First-principles data

- lithium fluoride in Fm$\bar{3}$m, under an applied pressure of 6 GPa: DFT-PBEsol calculated smallest direct gap 9.642 eV [expt.: LiF (Fm-3m) at ambient pressure: band gap 13.7 eV (single crystal, direct)]
- c-boron monophosphide, under an applied pressure of 12 GPa: GLLB-SC calculated smallest direct gap 4.179 eV [expt.: BP (F-43m): smallest direct gap 4.25 eV (film, photo- and electroreflectance)]
- CsI in Fm-3m: HSE06@PBE calculated smallest direct gap 4.942 eV [expt.: CsI (Pm-3m): band gap 6.4 eV]
- boron nitride in P$\bar{6}$m2, -1.5% (0001) biaxial strain: GW (G0W0 from PBE) calculated smallest direct gap 6.273 eV [expt.: BN (hexagonal (layered), P63/mmc): smallest direct gap 6.42 eV (film, 300 K, photocurrent excitation spectroscopy)]